* FeCo6Ni2, (001) surface slab, about 10 Å thick (on the ordered crystal's own axes), with Mn for the outermost Co: DFT-LDA E_vac − EF 4.39 eV
* TaW3SSe7 in Pm, neutral vacancy on the Se sublattice (site 2 of 7), 24-atom cell: rVV10 average DOS within approximately ±0.4 eV of the Fermi level 0.248 states/eV per atom
* IrAu2Zn5 in C2/m, neutral B interstitial defect, 32-atom cell, from the pure elements: DFT (PBEsol) E_f 1.36 eV
* YNbSi in P4/nmm, (1 0 0) surface, 5.9 Å film: DFT (PBEsol) surface energy per unit area 2.01 J/m2
* Pt3PdS8 in R-3m, sheet, 1 layer: PBEsol+DMFT largest long-lived d-shell local moment in the paramagnetic state 0.000 μB, largest instantaneous d-shell magnetic moment 1.008 μB
* SrLaZn2Si2 in P-3m1, (11-20) surface, 10.5 Å film: HSE06 hybrid DFT E_vac − EF 3.35 eV
* Pt8Cu in I4/mmm: EAM (force field) C44 91.53 GPa, VRH Poisson's ratio 0.381
* Pt5Se6Te4 in P-3m1, In substitutional on Pt (next to 3 Se and 3 Te), 1 in 20: TM average DOS within approximately ±0.4 eV of the Fermi level 0.317 states/eV per atom
* ZrRhGa in Amm2: MVS average DOS within approximately ±0.4 eV of the Fermi level 0.682 states/eV per atom
* CoPd3 in P4/mmm: PBEsol+SOC average DOS within approximately ±0.2 eV of the Fermi level 1.096 states/eV per atom, maximum local spin moment 2.031 μB, largest orbital moment magnitude on any atom 0.094 μB; vs lab value: CoPd3 (phase not stated): ordered moment = 1.92 μB (for Co, neutron diffraction)
* Zr4SnSe10 in C2/m, isolated sheet, 1 layer: r2SCAN+D3(BJ) EA 5.39 eV
* CaWO4 in C2/c, Zn substitutional on W, 1 in 4: r2SCAN+rVV10 net spin magnetic moment per cell 4 μB, maximum local spin moment 0.792 μB
* V4MoIr5 in P4/mmm, (1 0 1) surface, 5.4 Å film: DFT (PBEsol) surface energy per unit area 3.21 J/m2
* MoGeO2 in R-3m, (11-20) surface, 4.2 Å film: r2SCAN meta-GGA surface energy per unit area 1.25 J/m2
* Sn3GeO8 in Pmmm, neutral vacancy on the O sublattice (site 4 of 4), 24-atom cell, from the pure elements: DFT (PBEsol) E_f 4.11 eV
* Mg4Ag3 in R-3: DFT (PBEsol) (remark: doubtful) average DOS within approximately ±0.4 eV of the Fermi level 0.319 states/eV per atom
* Hf3Ta2S3Se7 in P3m1, I substitutional on Se (site 4 of 7), 1 in 21: r2SCAN+D3(BJ) length of lattice vector a 3.610 angstrom, c 30.86 angstrom, average distance from the dopant site to its 3 nearest neighbors 2.931 angstrom, relative change in volume per atom 0.872 %
* CuI3 in P-1, neutral I vacancy (site 3 of 3), 32-atom cell: DFT-LDA average DOS within approximately ±0.4 eV of the Fermi level 0.709 states/eV per atom
* TaRh2 in Cmcm, (001) surface, 9.7 Å film: r2SCAN+D3(BJ)-ATM+SOC E_vac − EF 4.65 eV
* Ti10PdPt in C2/m: rev-vdW-DF2 average DOS within approximately ±0.4 eV of the Fermi level 1.386 states/eV per atom
* Ba3SrSn2Te6 in P1: r2SCAN meta-GGA hole conductivity effective mass (directional harmonic mean) 0.722 m0
* YAl6 in P4/nbm, neutral O interstitial defect, 28-atom cell, Al-rich: LAK (remark: doubtful: it includes the strain energy of another functional's geometry) E_f -3.58 eV
* ThSe2Cl2 in C2/m, isolated sheet, 3 layers: HSE06+D3(BJ) calculated lowest direct bandgap 2.277 eV, hole conductivity effective mass (directional harmonic mean) 2.963 m0
* Sc4SbTe4 in C2/m: DFT (PBEsol) average DOS within approximately ±0.4 eV of the Fermi level 0.334 states/eV per atom
* K3Ag2F7 in Ccce: SevenNet-0 (machine-learned potential) E_f -1.98 eV/atom
* BaMnN3, (100) surface slab, about 8 Å thick (on the ordered crystal's own axes), with Re for the outermost Mn: DFT (PBEsol) mean nearest-neighbour distance 1.765 angstrom, z_max − z_min of the atomic positions 7.657 angstrom, nearest-neighbour distance from a substitution site to the rest of the slab 1.803 angstrom
* Na3Ba3As2Bi in P-62m, (10-10) surface, 7.1 Å film: HISS+SOC calculated VBM–CBM gap 0.44 eV
* cubic perovskite RbCaH3: DFT-LDA V/N 17.1 Å³/atom; vs lab value: volume = 18.80 Å³/atom (diffraction)
* TaNbRu4Rh2 in Pmm2: r2SCAN meta-GGA length of lattice vector a 3.874 angstrom, b-axis length 3.881 angstrom, c 7.702 angstrom
* FrRhF6 in R-3, O substitutional on F, 1 in 18: r2SCAN meta-GGA length of lattice vector a 7.899 angstrom, c 8.103 angstrom, mean nearest-neighbor distance dNN of the dopant site 1.759 angstrom, relative change in volume per atom -0.031 %
* Ta2RuCoNi4 in Cmmm: SevenNet-l3i5 (machine-learned potential) V/N 12.9 Å³/atom
* TiMnRuSn in F-43m, (1 1 0) surface, 4.3 Å film: DFT (PBEsol) (remark: doubtful) mean nearest-neighbour distance 2.488 angstrom, geometric slab thickness excluding atomic radii 2.994 angstrom, shortest nearest-neighbor distance 2.409 angstrom